First-principles data

We ran PET-OMAD-S (machine-learned potential) on K2Ba2SbBi (P4mm) and found that its volume per atom is 48.5 Å3/atom.
When RuNiGeSi (P21) is calculated with MACE-MPA-0 (machine-learned potential), the volume per atom is 12.9 Å3/atom.
We ran DFT (PBEsol) on Ba3As2Sb (P-62m) ((10-10) biaxial strain, ε = -2.4%) and found that its volume per atom is 36.5 Å3/atom.
We ran DFT (PBEsol) on ZrW2MoSi4 (C2/m) and found that its volume per atom is 15.4 Å3/atom.
When U2Fe2Sn (P4/mbm) is calculated with DFT (PBEsol), the volume per atom is 17.1 Å3/atom. Experiment gives it a volume of 18.34 Å³/atom (diffraction).
We ran DFT (PBEsol) on Ir3CuAl6 (P3m1) and found that its volume per atom is 15.4 Å3/atom.
When alpha-PbO2-type SiO2 is calculated with DFT (PBEsol), the volume per atom is 7.7 Å3/atom. Measurements on SiO2 (P3221) find a volume of 12.55 Å³/atom (diffraction).
We ran SevenNet-0 (machine-learned potential) on CrIr2 (I4/mmm) and found that its volume per atom is 13.6 Å3/atom.